## orthorhombic HfNTi (Pmn2<sub>1</sub>, no. 31)
MACE-MPA-0 (machine-learned potential) results
wavenumber of the lowest-lying optical phonon at the Brillouin zone centre (negative if imaginary): 63.11 cm^-1

## trigonal Al<sub>2</sub>As<sub>3</sub>Ga (P3m1, no. 156), neutral As-site vacancy (next to 4 Al), 24-atom cell
HSEsol results
remark: doubtful
calculated widest gap in the density of states around E<sub>F</sub>: 0.583 eV
total spin magnetic moment of the cell: 0.500 μB
largest local spin magnetic moment μ<sub>spin</sub>: 0.036 μB

## monoclinic Sb<sub>2</sub>SeTe<sub>2</sub> (C2/m, no. 12)
PBEsol results
average volume per atom: 30 Å^3/atom
observed: Sb2SeTe2 (R-3m): volume 30.32 Å³/atom (302 K, diffraction)

## orthorhombic Mo<sub>2</sub>NbW<sub>2</sub> (Fmmm, no. 69)
MACE-MPA-0 (machine-learned potential) results
average volume per atom: 16 Å^3/atom

## HfSSe (P21/m), sheet, 2 layers
r2SCAN+D3(BJ) results
electron affinity χ: 5.0 eV

## monoclinic Cl<sub>4</sub>PdPt (Pc, no. 7)
HSE06@PBE results
calculated E<sub>g</sub> (direct): 2.349 eV

## TiOsP (P-62m)
PBEsol results
density of electronic states g(E) within roughly 0.4 eV on either side of the Fermi level: 0.618 states/eV per atom

## NbMo5 (Cmmm)
PET-OMAD-S (machine-learned potential) results
wavenumber of the lowest-lying optical phonon at the Brillouin zone centre (negative if imaginary): 141.2 cm^-1

## hexagonal Be<sub>9</sub>GaMg<sub>2</sub> (P-62m, no. 189)
PBEsol results
D<sub>calc</sub>: 2.490 g/cc
avg. NN distance r<sub>NN</sub>: 2.293 Å
lattice parameter along the a axis: 4.350 Å
cell length c: 8.118 Å
average distance d<sub>avg</sub> from Mg to the 12 nearest atoms: 2.644 Å
average distance d<sub>avg</sub> from Ga to the 12 nearest atoms: 2.628 Å

## orthorhombic Al<sub>2</sub>Ti (010) (Cmmm, no. 65), 12.1 Å film
r²SCAN results
vacuum work function: 4.4 eV

## cubic SeTe<sub>3</sub> (Im-3m, no. 229)
PBEsol results
remark: doubtful
ΔH<sub>mix</sub> from the Pm-3m end members Te and Se: -6.062 meV per atom

## trigonal CSi<sub>3</sub> (P3m1, no. 156), B replacing Si (next to 1 C), 1 in 27
rev-vdW-DF2 results
remark: doubtful: it includes the strain energy of another functional's geometry
substitution energy E<sub>sub</sub>: -1.2 eV